* Sn₂InPt₃La₃ in Amm2, #38: r²SCAN+SOC D(E) averaged from about 0.4 eV below to about 0.4 eV above EF 0.381 states/eV per atom
* ZnBe₃S₂Se₂ in Cmm2, #35, Br_S, 1 out of 8: r²SCAN (remark: doubtful: the k-mesh, or the interpolation on it, may be too coarse) average distance from the dopant site to its 4 nearest neighbors 2.534 angstrom
* Zn₃Ni₂IrZr₃ in P6̄2m, #189, (101̄0) facet, thickness t = 18.3 Å: GGA-PBEsol specific surface energy 2.2 J m⁻²
* MoTiW₂S₈ in P3m1, #156, v_S (q = 0) (site 6 of 8), 48 atoms per supercell, pure elements as reference: HSE06+D3(BJ) (remark: doubtful: it includes the strain energy of another functional's geometry) defect formation enthalpy ΔHf 4.2 eV
* Ni₉Pt₂Mn, slab cut parallel to the (0001) plane, thickness ≈ 12 Å, indexed as {111} in the underlying cubic cell, Co substituted for the outermost Ni: r²SCAN total magnetic moment per atom 1.3 μ_B/atom
* Pb₃SSe₂ in P2₁/m, #11, v_Se (q = 0) (site 2 of 2), simulation box of 24 atoms: PBE0 calculated max. energy gap near EF 0.957 eV, calculated energy separation between the highest filled and lowest empty states 0.957 eV
* åkermanite-type CuSr₂Si₂O₇, K_Sr, 1 out of 8: r²SCANh calculated max. energy gap near EF 2.171 eV, calculated energy separation between the highest filled and lowest empty states 0.000 eV, total spin magnetic moment of the cell 5 μ_B, highest spin moment of any atom 0.836 μ_B
* lanthanum niobate in Cmc2₁, #36, (110) facet, thickness t = 7.6 Å: LDA ionization potential 6.1 eV
* Ni₆Pt₄Co₃Fe in Pm, #6: GGA-PBEsol mean separation ⟨d⟩ between cobalt and its 12 closest neighbors 2.574 angstrom, mean separation ⟨d⟩ between iron and its 12 closest neighbors 2.581 angstrom
* NbTlNa₂O₄ in I4̄2m, #121: HSE calculated bandgap energy 4.6 eV
* CuHfSiAs in P4/nmm, #129, (100) facet, thickness t = 5.4 Å: HSE D(E) averaged from about 0.2 eV below to about 0.2 eV above EF 0.475 states/eV per atom
* Ge₃Si₃N₈ in P6̄, #174, Pb_Ge, 1 out of 6: TASK strong optical absorption onset E_onset at 10 μm⁻¹ 4.143 eV, reflectance R at λ = 589 nm 12.17 %, index of refraction at 589 nm 2.072, 589 nm extinction coefficient 0.000, index of refraction at 193 nm 2.377, 193 nm extinction coefficient 0.365
* Bi₂Ag₂Sr in P4/nmm, #129, (100) facet, thickness t = 9.5 Å: HSE (remark: doubtful: it includes the strain energy of another functional's geometry) specific surface energy 0.5 J m⁻²
* AlIn₅P₆ in Pmm2, #25, Al_In (q = 0) (site 3 of 3), 24 atoms per supercell, pure elements as reference: r²SCAN+D4 (remark: doubtful: it includes the strain energy of another functional's geometry) defect formation enthalpy ΔHf -0.6 eV
* SrMgCu2Zn2 in P-3m1: SevenNet-0 (machine-learned potential) (remark: without LO-TO splitting) highest optical phonon frequency at Γ 195 1/cm
* silver aluminum oxide in P6₃/mmc, #194, Pb_Al, 1 out of 8: r²SCAN calculated max. energy gap near EF 0.908 eV, calculated energy separation between the highest filled and lowest empty states 0.000 eV [lab value: undoped AgAlO2 (Pna21): band gap = 2.95 eV (powder)]
* Pt₄S₃Se₃Te₂ in Cm, #8: HSE06+D3(BJ) (remark: doubtful: it includes the strain energy of another functional's geometry) formation enthalpy -0.4 eV per atom
* Hf4ZrS10 in C2/m, sheet, 1 layer: r²SCAN+D3(BJ) electron affinity (EA) 5.1 eV
* Co₆MgAsP₃ in P6̄m2, #187: rev-vdW-DF2 D(E) averaged from about 0.4 eV below to about 0.4 eV above EF 0.630 states/eV per atom
* Nb4NiInC2 in P-6m2: HSE D(E) averaged from about 0.4 eV below to about 0.4 eV above EF 0.369 states/eV per atom
* Ge₂SeO₃ in P2₁, #4: MACE-MPA-0 (machine-learned potential) vt (polycrystal) 2.159 km s⁻¹, ΘD (elastic) 266.7 K
* ThSrBr₆ in Pmma, #51: PET-OMat-S+D3(BJ) (machine-learned potential) formation enthalpy -2.2 eV per atom
* In₂Ba₃O₅Se in P4/mmm, #123: revTPSS calculated bandgap energy 0.5 eV
* Co₂ZrY in P4/mmm, #123, (110) facet, thickness t = 6.8 Å: HSE12s D(E) averaged from about 0.2 eV below to about 0.2 eV above EF 0.528 states/eV per atom, spin polarization around the Fermi energy -3.87 %